First-principles data

- Ca2AsH (P4/mmm): PBE C<sub>44</sub> 18.71 GPa, Poisson's ratio (Hill) 0.210, longitudinal acoustic velocity (polycrystalline average) 5.388 km/s, polycrystalline shear wave velocity 3.263 km/s, Debye temperature from elastic wave velocities 381.2 K
- ordered In<sub>0.5</sub>Ga<sub>0.5</sub>N (P3m1, No. 156), pressure: 6 GPa: HSE06@PBE theoretical band gap 1.5 eV [experiment: In0.5Ga0.5N (alloy, wurtzite, P63mc): band gap = 1.75 eV (film, 295 K, optical absorption)]
- chromium nickel germanide (CrNi<sub>3</sub>Ge<sub>2</sub>) (Pnma, No. 62): PBE cell volume per atom 13 Å3/atom
- rutile TiO<sub>2</sub>: PBE theoretical E<sub>g</sub> (direct) 1.890 eV [experiment: smallest direct gap = 3.2 eV (rutile)]
- ordered Sc<sub>0.5</sub>In<sub>0.5</sub>N (R-3m, No. 166): PBE theoretical E<sub>g</sub> (direct) 1.375 eV
- wurtzite GaAs (P63mc): LDA bulk modulus B 76 GPa [experiment: GaAs (F-43m): bulk modulus = 74.8 GPa (single crystal, 300 K, from single-crystal elastic constants)]
- lithium strontium tantalum selenide (Li<sub>2</sub>SrTa<sub>2</sub>Se<sub>7</sub>) (I4/mmm, No. 139): PET-MAD-S 1.6 (machine-learned potential) (remark: without LO-TO splitting) maximum zone-center phonon frequency (no LO-TO splitting) 362 cm-1
- MoNb<sub>5</sub>C<sub>3</sub>N<sub>3</sub> (P3m1, No. 156): r2SCAN cell volume per atom 11 Å3/atom